DFT results

1. EuSrAsI (R3m), (11-20) surface, 4.5 Å film: HSE06 electron affinity χ 2.1 eV
2. ordered Zn<sub>0.25</sub>Cd<sub>0.75</sub>O (P-43m, cubic): AM05 formation energy per atom -1.2 eV/atom
3. Ba<sub>2</sub>Sn (Pnma, orthorhombic): PBE formation energy per atom -0.6 eV/atom
4. ordered Ga<sub>1.5</sub>Al<sub>0.5</sub>O<sub>3</sub> (Cm, monoclinic), In<sub>Ga</sub> center (site 3 of 3), 1 in every 9 substituted: HSE06@PBE calculated largest spacing between adjacent energy levels near the Fermi level 4.182 eV, calculated electronic gap between occupied and empty levels 4.182 eV [observed: Ga1.5Al0.5O3 (alloy, monoclinic beta, C2/m): band gap = 5.15 eV (film, XPS energy loss onset)]